{"compound": "scheelite-type strontium tungstate", "experiment": "a = 5.411, c = 11.924 Å (tetragonal)", "method": "vdW-DF2", "lattice parameter along the a axis [Å]": 5.539, "lattice parameter c [Å]": 12.300}
{"compound": "tetragonal La₄InSbS₉", "space_group": "P4₁2₁2, No. 92", "system": "geometry: r2SCAN", "experiment": "optical gap = 2.07 eV", "method": "CAM-B3LYP", "calculated smallest direct gap [eV]": 6.00}
{"compound": "hexagonal holmium manganite", "space_group": "P6₃cm, No. 185", "method": "HSEsol", "G (polycrystalline average) [GPa]": 84.7, "Young's modulus of a randomly oriented polycrystal [GPa]": 220, "ν_iso": 0.302, "elastic tensor component C11 [GPa]": 253, "elastic tensor component C12 [GPa]": 127, "elastic tensor component C13 [GPa]": 143}
{"compound": "monoclinic Tl₂Hg₃Se₄", "space_group": "C2/c, No. 15", "method": "r2SCAN+rVV10", "lattice parameter along the a axis [Å]": 12.010, "b-axis lattice constant [Å]": 6.972, "lattice parameter c [Å]": 13.282, "β angle [degrees]": 116.20}
{"compound": "orthorhombic molybdenum tribromide", "space_group": "Pmmn, No. 59", "method": "revPBE", "remark": "it relaxed far from the starting structure; in its own antiferromagnetic order", "net magnetization [μB per atom]": 0.00}
{"compound": "B2 PdAl", "space_group": "Pm3̄m, No. 221", "method": "vdW-DF-cx", "mean atomic volume [A^3/atom]": 14.2}
{"compound": "MnWO4", "space_group": "P2/c", "method": "HSE06+D3", "remark": "D3 may have made this false", "calculated band gap Eg [eV]": 3.39}
{"compound": "cubic potassium cobalt trifluoride", "experiment": "ordered moment = 3.3 μB (perovskite, for Co)", "method": "B3LYP", "site-resolved spin magnetic moment of Co [Bohr magnetons]": 2.63}
{"compound": "Fe3Si", "space_group": "Fm-3m", "experiment": "a = 5.64 Å", "method": "rVV10", "lattice parameter along the a axis [Å]": 5.616}
{"compound": "alpha-MoO3", "space_group": "Pnma", "experiment": "highest zone-centre phonon = 996 cm⁻¹ (orthorhombic alpha, 300 K, micro-Raman)", "method": "r2SCAN+D4", "remark": "without LO-TO splitting", "maximum zone-center phonon frequency (no LO-TO splitting) [1/cm]": 1061}
{"compound": "monoclinic K₃CdB₅O₁₀", "space_group": "P2₁/c, No. 14", "system": "geometry: r2SCAN", "method": "G0W0 from r2SCAN, plus r2SCAN's shift by spin-orbit coupling", "calculated band gap Eg [eV]": 7.11}
{"compound": "IrS2", "space_group": "Pnma", "system": "on the r2SCAN structure", "experiment": "optical gap = 0.9 eV (298 K)", "method": "PBEsol with ACBN0's U's", "calculated band gap Eg [eV]": 0.58}
{"compound": "C40 TaSi2", "space_group": "P6422", "experiment": "a = 4.77, c = 6.55 Å", "method": "r2SCANh", "lattice parameter along the a axis [Å]": 4.766, "lattice parameter c [Å]": 6.553}
{"compound": "BaLa2In2Se7", "space_group": "Pbam", "method": "MS2", "formation enthalpy [eV/atom]": -1.53}
{"compound": "rock salt sodium fluoride", "space_group": "Fm3̄m, No. 225", "experiment": "static permittivity = 5.1", "method": "PBE0", "εs": 5.2}
{"compound": "cubic silver orthophosphate", "space_group": "P4̄3n, No. 218", "system": "geometry: r2SCAN", "method": "DD-RSH-CAM with spin-orbit coupling", "calculated band gap Eg [eV]": 3.09}
{"compound": "alpha-cerium dicarbide", "experiment": "volume = 16.21 Å³/atom (diffraction)", "method": "DFT-PBEsol", "mean atomic volume [A^3/atom]": 14.3}
{"compound": "half-Heusler HfNiSn", "space_group": "F-43m", "experiment": "volume = 18.76 Å³/atom (diffraction)", "method": "vdW-DF3-opt2", "mean atomic volume [A^3/atom]": 18.6}
{"compound": "hexagonal Nd₃Ni₁₃B₂", "space_group": "P6/mmm, No. 191", "experiment": "volume = 13.14 Å³/atom (diffraction)", "method": "revPBE", "mean atomic volume [A^3/atom]": 13.7}
{"compound": "half-Heusler MnIrSn", "experiment": "volume = 19.69 Å³/atom (diffraction)", "method": "DFT-PBEsol", "mean atomic volume [A^3/atom]": 18.5}
{"compound": "NaCl-type strontium telluride", "system": "geometry from r2SCAN plus rVV10 nonlocal correlation", "experiment": "smallest direct gap = 3.6 eV (optical spectroscopy)", "method": "HLE17", "calculated band gap Eg [eV]": 2.60}
{"compound": "2-MnP4", "space_group": "P-1", "experiment": "volume = 14.61 Å³/atom (diffraction)", "method": "BEEF-vdW", "mean atomic volume [A^3/atom]": 14.7}
{"compound": "rhombohedral potassium iodate", "method": "DFT-HSE06", "electronic part of the relative permittivity (εel)": 3.03}
{"compound": "monoclinic chromium monosulfide", "method": "DFT (LDA)", "remark": "in its own antiferromagnetic order", "net magnetization [μB per atom]": 0.00}
{"compound": "C14 ScFe₂", "space_group": "P6₃/mmc, No. 194", "experiment": "a = 4.974, c = 8.135 Å (300 K, powder XRD)", "method": "r2SCAN+D3", "lattice parameter along the a axis [Å]": 4.958, "lattice parameter c [Å]": 8.086}
{"compound": "xenotime YPO4", "space_group": "I41/amd", "method": "DFT (LDA)", "formation enthalpy [eV/atom]": -3.41}
{"compound": "elpasolite cesium sodium bismuth chloride", "experiment": "a = 10.843 Å (298 K, diffraction)", "method": "r2SCAN+D4", "lattice parameter along the a axis [Å]": 10.829}
{"compound": "cubic ErPdBi", "space_group": "F4̄3m, No. 216", "experiment": "a = 6.595 Å (300 K, powder X-ray diffraction)", "method": "RPBE", "lattice parameter along the a axis [Å]": 6.756}
{"compound": "cassiterite (stannic oxide)", "system": "geometry: r2SCAN", "experiment": "refractive index = 2.04, size of the birefringence = 0.097 (cassiterite (rutile), at 589 nm)", "method": "r2SCAN with independent particles and G0W0's gap, at long wavelengths", "refraction index": 1.91, "double refraction": 0.0772}
{"compound": "monoclinic potassium hydroxide", "space_group": "P2₁/c, No. 14", "experiment": "a = 5.947 Å (77 K, neutron powder diffraction, on the paper's own axes)", "method": "DFT (LDA)", "lattice parameter along the a axis [Å]": 5.308, "b-axis lattice constant [Å]": 3.850, "lattice parameter c [Å]": 7.657, "β angle [degrees]": 111.18}
{"compound": "cubic Tl₃TaS₄", "space_group": "I4̄3m, No. 217", "system": "geometry from r2SCAN plus rVV10 nonlocal correlation", "experiment": "band gap = 2.6 eV", "method": "mTASK", "calculated band gap Eg [eV]": 3.74}
{"compound": "tetragonal YAu₂", "space_group": "I4/mmm, No. 139", "method": "revTPSS", "mean atomic volume [A^3/atom]": 20.4}